[r2SCANh] Al15SbSe8Si8 (C2): V/N = 23.6 Å3/atom
[r²SCAN] Cr16Hf15Si16 (Cm), spin-paired calculation: V/N = 15.2 Å3/atom
[r²SCAN] BiO3Sr (R3): V/N = 16.4 Å3/atom; vs observed: BiO3Sr (P21/c): volume 15.38 Å³/atom (diffraction)
[r2SCAN+rVV10] AgCdInSe3 (I-42d): V/N = 27.9 Å3/atom
[r²SCAN] PrMnSi2 (Cmcm): V/N = 18.9 Å3/atom
[r²SCAN] In2Ir2Mg3 (R-3m): V/N = 18.7 Å3/atom
[r²SCAN] Hg5Pd6Y (Cmmm): V/N = 17.9 Å3/atom
[r2SCAN+rVV10] SnSb4Se4 (P-3m1): V/N = 28.2 Å3/atom